Computed values

SmCoGe2 (samarium cobalt germanide) (space group Cmcm, orthorhombic), (061) surface plane; DFT (r2SCAN); work function: 4.09 eV
In3Se3S (space group P-3m1, trigonal); hybrid DFT (HSE06); calculated band gap: 0.62 eV
Ba2Ta7O9S (space group P4mm, tetragonal); DFT (r2SCAN); particle elongation (Gibbs–Wulff construction): 1; flatness of the crystal's equilibrium form: 4.82; percentage of total facet area from the dominant form in the equilibrium morphology: 71 %; ⟨γ⟩_Wulff: 0.62 J/m^2; E_form (5 nm NP): -2.350 eV per atom; sphericity of the Wulff shape: 0.61
NaSc2Ta2N5 (sodium scandium tantalum nitride) (space group R-3m, rhombohedral); r2SCAN+rVV10; ΔH_f: -1.64 eV per atom
NaWS3 (sodium tungsten sulfide) (space group P-1, triclinic); r2SCAN+rVV10; volume: 22.5 Å³ per atom
SrB3C3 (space group Pm-3n, cubic), (211) surface plane; DFT (r2SCAN); work function: 3.61 eV
Cs4NaSnWO3F9 (space group P2_1/m, monoclinic); DFT (r2SCAN); electron self-trapping energy: 1.71 eV; electron polaron level depth (E_CBM − ε_pol): 3.79 eV; E_ST (electron localised on a metal or metalloid): 1.71 eV
Bi8Ge3O18 (space group Cc, monoclinic), element: O, temperature: 1200, vacancies: 2; PET-MAD corrected by r2SCAN, by classical dynamics; log10 of the O tracer diffusion coefficient (or its upper bound) at 1200 K with 2% O vacancies, from MD with a DFT-corrected potential: -5.95 cm²/s; base-10 logarithm of the partial ionic conductivity of oxygen at 1200 K with 2% of O sites unoccupied (value or upper bound): -0.51 log₁₀ of S/cm
SnTe (space group P213); r2SCAN+rVV10; ΔH_f: -0.25 eV per atom; vs lab value: SnTe (Fm-3m): formation enthalpy = -60.6 kJ/mol, or -0.314 eV per atom (give or take 0.043, at 298 K, by mass spectrometry of the vapour)
Li3CuHgZnSnSiS8 (space group P1, triclinic); DFT (r2SCAN); ΔH_f: -0.89 eV per atom
AgCu9Be5Si5Te20 (space group I-4, tetragonal); r2SCAN+rVV10; volume: 25.0 Å³ per atom
Li2Mo3Se4 (lithium molybdenum selenide) (space group P1, triclinic); DFT (r2SCAN); ΔH_f: -0.90 eV per atom
Cs3Cu6Ti2ReTe4Se8 (space group P1, triclinic); r2SCANh; ΔH_f: -0.76 eV per atom
Sr2NbO4 (strontium niobium oxide) (space group Cmce, orthorhombic); DFT (r2SCAN); net spin moment: 0.00 μB/atom
Nb3Fe3Si2 (niobium iron silicide) (space group R-3m, rhombohedral); DFT (r2SCAN); shear modulus μ: 102 GPa; tensile modulus: 257 GPa
Sr7CrTa4V4O24 (space group Pc, monoclinic); r2SCAN+U; calculated band gap: 1.29 eV
NaRhS2 (sodium rhodium sulfide) (space group R-3m, rhombohedral), (10-14) surface plane; DFT (r2SCAN); surface energy per unit area: 0.64 J/m^2
rhombohedral BS; the study of doping limits (r2SCAN+rVV10, against HSE06's band edges); p-type Fermi level limit above E_v: -1.99 eV; n-type doping limit below the CBM: 0.23 eV
Ti4Co4SnSb3H (space group Cm, monoclinic); DFT (r2SCAN); density ρ: 7.43 g/cm^3; atomisation energy per atom: 4.44 eV per atom
Ni31MnO32 (nickel manganese oxide) (space group P2/m, monoclinic), neutral nickel vacancy; r2SCAN+U; change in total supercell magnetisation on introducing a vacancy: 0.00 μ_B
SrCaSiB2O7 (space group Cmm2); HSEsol; calculated minimum direct band gap: 7.38 eV; density ρ: 3.86 g/cm^3; energy relative to the most stable decomposition products: 32 meV per atom
Tl2CaCdF6 (thallium calcium cadmium fluoride) (space group Pmma, orthorhombic); hybrid DFT (HSE06); calculated minimum direct band gap: 4.48 eV
Cu2ZnSiSe4 (space group P-42_1m, tetragonal), hydrogen interstitial; the study of a defect (r2SCAN, against HSE06's band edges); defect formation energy (DFE) with E_F at the center of the band gap, under defect-favoring growth conditions: 1.66 eV
moganite (SiO2) (space group C2/c, monoclinic); DFT (PBEsol); ΔH_f: -2.85 eV per atom; vs lab value: SiO2 (phase not stated): formation enthalpy = -910.9 kJ/mol (298 K)